rev-vdW-DF2 run on CaSb2S4 (R-3m, rhombohedral) finished: hole mass (harmonic mean over directions) = 0.710 m_e, shear modulus (Hill average) = 24.14 GPa, Young's modulus (Hill average) = 59.78 GPa, elastic constant C11 = 93.35 GPa, elastic constant C12 = 27.76 GPa
r2SCAN run on PdRbCsH2 (R3m, rhombohedral) finished: volume = 30.9 Å³/atom
r2SCAN run on WV (P-3m1, trigonal), superlattice with 3/3 periodicity finished: density of states within about 0.4 eV of the Fermi level = 0.911 states/eV per atom, Drude plasma energy (mean over directions) = 6.917 eV, Drude plasma energy (in the basal plane) = 7.209 eV, Drude plasma energy (along c) = 6.291 eV, resistivity times mean free path, ρλ (mean over directions) = 6.226 10⁻¹⁶ Ω m², resistivity times mean free path, ρλ (in the basal plane) = 5.718 10⁻¹⁶ Ω m²
r2SCAN run on AlGa2PAs2 (Cm, monoclinic) finished: calculated band gap = 1.76 eV
r2SCAN+D3(BJ)-ATM run on Sc3Y5O4 (C2, monoclinic) finished: formation energy = -2.09 eV/atom
PBEsol+D3 run on HgS (P42/mnm, tetragonal) finished: formation energy = -0.29 eV/atom; vs measured: HgS (phase not stated): formation enthalpy -58.2 kJ/mol, or -0.302 eV/atom (298 K)
HSE06 run on La4MgCa5 (P2/m, monoclinic) finished: volume = 39.6 Å³/atom
r2SCAN run on Au2Sb (P63/mmc, hexagonal) finished: resistivity times mean free path, ρλ (along c) = 13.60 10⁻¹⁶ Ω m²
rev-vdW-DF2 run on Se (P3121) (remark: doubtful) finished: calculated smallest direct gap = 0.714 eV; vs measured: smallest direct gap 1.95 eV (at an unstated temperature)
PBEsol run on Sn8AgNi (C222, orthorhombic) finished: density = 7.859 g/cm³, mean distance to the nearest neighbour = 2.711 Å, lattice constant a = 6.409 Å, lattice constant b = 11.44 Å, lattice constant c = 6.432 Å, mean distance from the Ni site to its 8 nearest neighbours = 2.695 Å
PBEsol run on MgTi3N2 (P63/mmc, hexagonal) finished: elastic constant C33 = 230.8 GPa, elastic constant C44 = 72.54 GPa, Poisson's ratio (Hill average) = 0.220, longitudinal speed of sound in a polycrystal = 7.889 km/s, transverse speed of sound in a polycrystal = 4.729 km/s, elastic Debye temperature = 667.9 K
MACE-MPA-0 (machine-learned potential) run on MgSrBaAs2 (Cmc21, orthorhombic) finished: formation energy = -1.06 eV/atom
r2SCAN run on Al3InP2As2 (Cm, monoclinic) finished: calculated smallest direct gap = 2.161 eV
HSE06 run on AlNiSc (P63/mmc, hexagonal) finished: calculated band gap = 0.00 eV
r2SCAN run on NiRu2 (P-3m1, trigonal), (0001) biaxial strain, ε = +1.6% finished: resistivity times mean free path, ρλ (in the basal plane) = 3.964 10⁻¹⁶ Ω m², resistivity times mean free path, ρλ (along c) = 6.040 10⁻¹⁶ Ω m², mean in-plane stress, positive in tension = 9.486 GPa
evGW0@PBEsol run on BiYK2S4 (P2/m, monoclinic), [100] axis strained by +2.25%, remaining dimensions unchanged finished: calculated smallest direct gap = 3.343 eV
MS-B86bl run on PtTi3Hf2 (R-3m, rhombohedral) finished: volume = 18.2 Å³/atom
PET-MAD-S 1.6 (machine-learned potential) run on TiHfSb (P4/nmm, tetragonal) finished: lowest optical phonon at the zone centre (negative if imaginary) = 55.37 cm⁻¹
HISS+SOC run on AlZn2Ta (P4/mmm, tetragonal) (remark: without LO-TO splitting) finished: highest zone-center phonon frequency = 331 cm-1
PBEsol run on CoMoVTi (Imm2, orthorhombic) finished: density of states within about 0.4 eV of the Fermi level = 0.800 states/eV per atom
PBEsol run on GeO2 (I41/amd, tetragonal) finished: elastic constant C33 = 257.4 GPa, elastic constant C44 = 88.02 GPa, Poisson's ratio (Hill average) = 0.290, longitudinal speed of sound in a polycrystal = 7.399 km/s, transverse speed of sound in a polycrystal = 4.026 km/s, elastic Debye temperature = 610.4 K; vs measured: GeO2 (amorphous): longitudinal speed of sound 3.61 km/s (290 K), Debye temperature 307 K (from elastic constants, sound velocities); GeO2 (amorphous, vitreous): Poisson's ratio 0.19 (77 K); GeO2 (rutile, P42/mnm): transverse speed of sound 4.9 km/s (298 K)
DD-r2SCANH run on B3 BeSe finished: calculated smallest direct gap = 6.087 eV; vs measured: smallest direct gap 5.5 eV (zincblende, direct gap at zone centre)
SG4 run on GaIrZrMg (F-43m, cubic) finished: elastic constant C44 = 102.4 GPa, Poisson's ratio (Hill average) = 0.339
HSE06 run on SnPbBa2Se3S (Pm, monoclinic), uniaxial [001] strain of -1% finished: calculated smallest direct gap = 1.836 eV
SCAN run on Al2CuZr (P4/mmm, tetragonal) finished: volume = 16.1 Å³/atom
r2SCAN run on ZnCdMg2Se4 (P-4m2, tetragonal), (110) biaxial strain, ε = -2% finished: lattice constant a = 4.196 Å, lattice constant c = 11.64 Å, density = 4.396 g/cm³, mean distance to the nearest neighbour = 2.534 Å, shortest distance from Cd to its first shell of neighbours = 2.631 Å, longest distance from Cd to its first shell of neighbours = 2.631 Å
AM05 run on Li2BaCdSb2 (C2/m) (remark: doubtful: this method may have relaxed the cell to another structure than the given one; without LO-TO splitting) finished: highest zone-center phonon frequency = 333 cm-1
r2SCAN+D3(BJ) run on SnVS3Se (Pm, monoclinic) finished: formation energy = -0.70 eV/atom
HSE06 run on AgPd (P-6m2, hexagonal) (remark: doubtful: it includes the strain energy of another functional's geometry) finished: formation energy = -0.10 eV/atom
PBEsol run on Sn3Pb3Se2Te4 (C2/m, monoclinic), (010) biaxial strain, ε = -3% (remark: doubtful: differences from other cells or methods may come from unequal k-meshes, smearings or other settings; without LO-TO splitting) finished: highest zone-center phonon frequency = 136 cm-1
mBEEF run on AlScB4 (P6/mmm, hexagonal), superlattice with 1/1 periodicity finished: density of states within about 0.4 eV of the Fermi level = 0.176 states/eV per atom
r2SCAN run on Mo3WNb4 (P4/mmm, tetragonal) finished: resistivity from phonons at 300 K (in the basal plane) = 4.670 μΩ cm, resistivity from phonons at 300 K (along c) = 5.543 μΩ cm, electron-phonon coupling constant λ = 0.287, electrons' mean free path at 300 K = 14.89 nm